Simulation summary

When ZrCoBi (F-43m) is calculated with r2SCAN, the calculated lowest direct bandgap including spin-orbit interaction is 1.80 eV. When ordered ZnSnSb₀.₅P₁.₅ (No. 5) is calculated with r²SCAN+rVV10, the calculated lowest direct bandgap including spin-orbit interaction is 0.62 eV. We ran r2SCAN on Li5ReN4 (Pmmn) and found that its calculated lowest direct bandgap including spin-orbit interaction is 3.32 eV. We ran r²SCAN+rVV10 on F₇PSn (No. 1) and found that its calculated lowest direct bandgap including spin-orbit interaction is 5.39 eV. When iodyl fluoride (IO₂F) (No. 19) is calculated with r²SCAN+rVV10, the calculated lowest direct bandgap including spin-orbit interaction is 3.22 eV. When BiInS₃ (No. 40) is calculated with r²SCAN+rVV10, the calculated lowest direct bandgap including spin-orbit interaction is 1.57 eV. In experiments on BiInS3 (Pnma), the band gap is 1.3 eV (film, 500 nm, optical absorption). We ran r²SCAN+rVV10 on FH₆NaO₆Te (No. 146) and found that its calculated lowest direct bandgap including spin-orbit interaction is 4.87 eV. We ran r²SCAN+rVV10 on AlBa₂BiSe₅ (No. 36) and found that its calculated lowest direct bandgap including spin-orbit interaction is 1.73 eV. When NaAlW2O8 (C2/c) is calculated with r2SCAN, the calculated lowest direct bandgap including spin-orbit interaction is 5.02 eV. When Sn3WO6 (C2/c) is calculated with r²SCAN+rVV10, the calculated lowest direct bandgap including spin-orbit interaction is 2.07 eV. We ran r2SCAN on O₅Sr₂W (No. 15) and found that its calculated lowest direct bandgap including spin-orbit interaction is 3.10 eV. Experimentally, O5Sr2W (Pna21) has a band gap of 4.0 eV (powder, UV-vis diffuse reflectance). We ran r2SCAN on Bi₂O₆Te (No. 14) and found that its calculated lowest direct bandgap including spin-orbit interaction is 3.75 eV. We ran r²SCAN+rVV10 on BaBi₂F₁₂ (No. 2) and found that its calculated lowest direct bandgap including spin-orbit interaction is 3.46 eV. When lithium hexafluorohafnate (Li₂HfF₆) (No. 162) is calculated with r2SCAN, the calculated lowest direct bandgap including spin-orbit interaction is 8.34 eV. We ran r²SCAN+rVV10 on BiS₃Sb (No. 62) and found that its calculated lowest direct bandgap including spin-orbit interaction is 1.07 eV. We ran r2SCAN on La₂O₄Pt (No. 64) and found that its calculated lowest direct bandgap including spin-orbit interaction is 0.73 eV. We ran r2SCAN on Ba₆Nb₄O₁₈Sn (No. 166) and found that its calculated lowest direct bandgap including spin-orbit interaction is 3.75 eV. When AsGa₃SeTe₂ (No. 8) is calculated with r²SCAN+rVV10, the calculated lowest direct bandgap including spin-orbit interaction is 0.86 eV. When LaO₆SbSr₂ (No. 14) is calculated with r2SCAN, the calculated lowest direct bandgap including spin-orbit interaction is 4.66 eV. We ran r2SCAN on BaMgO₇Te₂ (No. 40) and found that its calculated lowest direct bandgap including spin-orbit interaction is 2.77 eV. We ran r²SCAN+rVV10 on InS₃Sb (No. 12) and found that its calculated lowest direct bandgap including spin-orbit interaction is 1.49 eV. We ran r2SCAN on AsMg₂O₆Sb (No. 63) and found that its calculated lowest direct bandgap including spin-orbit interaction is 3.61 eV. We ran r2SCAN on La₃O₉Re₂ (No. 2) and found that its calculated lowest direct bandgap including spin-orbit interaction is 0.53 eV. When Li₂Se₃Sn (No. 9) is calculated with r²SCAN+rVV10, the calculated lowest direct bandgap including spin-orbit interaction is 1.62 eV.